DFT results

Task: estimate the r2SCAN meta-GGA result for neutral Rh_Pt in rhombohedral RhPt intermetallic in R-3m, #166 (32-atom cell, Rh-rich).
Answer: formation energy -0.08 eV

Q: What does GGA-PBEsol give for the (11-20) surface of PbSb2O6-type CaSb2O6 in P-31m (10.5 Å film)?
A: The calculated band gap is 1.81 eV.
In the lab, bulk CaSb2O6 (P-31m) shows a band gap of 5.0 eV (powder, optical).

Task: estimate the WC result for Pb_Mo in orthorhombic tungsten molybdenum silicide WMoSi₄ in Fddd, #70 (1 in 4) (remark: doubtful: it includes the strain energy of another functional's geometry).
Answer: substitution energy 7.69 eV

Q: What does DFT-LDA give for Pt substituting for Li (site 1 of 2) in Li2NbOsO6 in R3 (1 in 8)?
A: The lattice constant a is 5.093 Å, the lattice constant c is 13.56 Å, the mean distance from the doped site to its 3 nearest neighbours is 2.024 Å and the change in volume per atom is 1.818 %.